Calculated properties

Compound & Space group & System & Method & Remark & Electron band mass [m_e] & experiment \\
\hline
rhombohedral GeSe & R3m & - & r²SCAN & - & 0.26 & - \\
zinc-blende GaP & F-43m & +1.6% biaxial strain in the (001) plane & AM05 & - & 0.31 & GaP (F-43m): electron mass 0.25 m_e (n-type, cyclotron mass, B along [100], pulsed-field cyclotron resonance) \\
NaCl-type SrS & - & - & GGA-PBEsol & - & 0.40 & - \\
rhombohedral InScN$_{2}$ & R$\bar{3}$m & - & GGA-PBEsol & - & 0.71 & - \\
rock-salt CaSe & Fm-3m & +0.75% uniaxial strain along [001] & GGA-PBEsol & doubtful & 0.37 & - \\
rhombohedral AlBP$_{2}$ & R3m & - & GLLB-SC & - & 0.34 & - \\
GaAlN2 & R3m & - & r²SCAN & - & 0.24 & - \\
cubic AuCs & Pm$\bar{3}$m & -2.4% uniaxial strain along [001] & PBE+D3(BJ) & doubtful & 0.24 & - \\
3C-SiC & F-43m & -1.6% uniaxial strain along [110] & optB88-vdW & - & 0.30 & unstrained SiC (3C, F-43m): electron mass 0.32 m_e (conductivity) \\
trigonal GeSi$_{3}$ & P3m1 & -1.6% biaxial strain in the (0001) plane & AM05 & doubtful: the gap is so narrow that the bands may be inverted & 0.24 & - \\
wurtzite BN & - & - & RPBE+D3 & - & 0.58 & - \\
tetragonal AlGaP$_{2}$ & P$\bar{4}$m2 & - & r²SCAN & - & 0.42 & - \\
hexagonal CdSe & - & at 2 GPa & rSCAN & - & 0.10 & CdSe (wurtzite, P63mc) at ambient pressure: electron mass 0.13 m_e (300 K) \\
CsCl-type CsBr & Pm$\bar{3}$m & at 8 GPa & PBEsol+D3 & - & 0.95 & - \\
tetragonal GaNaTe2 & I-42d, no. 122 & on the lattice of CuGaTe2 & DFT-LDA & - & 0.42 & - \\
LiPN2 & I-42d & at 15 GPa & PBEsol+D3 & - & 0.42 & - \\
CaMg2SbAs & P-3m1 & 2 + 2 superlattice & GGA-PBEsol & - & 0.49 & - \\
α-NaFeO2-type BiKS$_{2}$ & - & - & DFT-LDA & - & 0.22 & - \\
zinc-blende BeSe & F$\bar{4}$3m & - & rSCAN & - & 0.34 & - \\
rock-salt NaI & - & - & GGA-PBE & - & 0.27 & - \\
rhombohedral AlInN$_{2}$ & R$\bar{3}$m & - & SCAN & - & 0.20 & - \\
hexagonal InNaO$_{2}$ & P6$_{3}$/mmc & on the lattice of CuInO2 & r²SCAN & - & 0.29 & - \\
tetragonal B$_{3}$N$_{2}$P & I$\bar{4}$m2 & on the lattice of B3N2As & DFT-LDA & - & 0.41 & - \\
ZnTe & F-43m & -1.5% biaxial strain in the (110) plane, other dimensions held & rSCAN & - & 0.12 & unstrained ZnTe (F-43m): electron mass 0.13 m_e \\